DFT results

fluorite CdF2 (Fm-3m), -2% biaxial strain in the (111) plane by AM05 → calculated band gap 2.89 eV; vs expt.: unstrained CdF2 (cubic fluorite, Fm-3m): band gap = 8.0 eV
rhombohedral Sc2AlGaO6 (R3) by B3LYP → calculated band gap 6.95 eV
hexagonal MoSSe (P-6m2), -1.6% [1-100] uniaxial strain by GW (G0W0 from PBEsol) → calculated band gap 1.07 eV; vs expt.: MoSSe (P3m1): band gap = 1.96 eV (film, 1 layer, 13 K, scanning tunnelling spectroscopy)
wurtzite MnN, (0001) biaxial strain, ε = +2% by r²SCAN → calculated band gap 0.00 eV
cubic KLaHfTiO6 (F-43m), under an applied pressure of 6 GPa by HSE03 → calculated band gap 3.66 eV
GeSiO4 (Cmmm), +1.5% shear strain between [010] and [100] by HSE06@PBE → calculated band gap 4.63 eV
cubic WS3 (Pm-3m) by HSE → calculated band gap 0.00 eV
monoclinic In3AlN4 (Cm), (001) biaxial strain, ε = -0.75% by GGA-PBEsol → calculated band gap 0.39 eV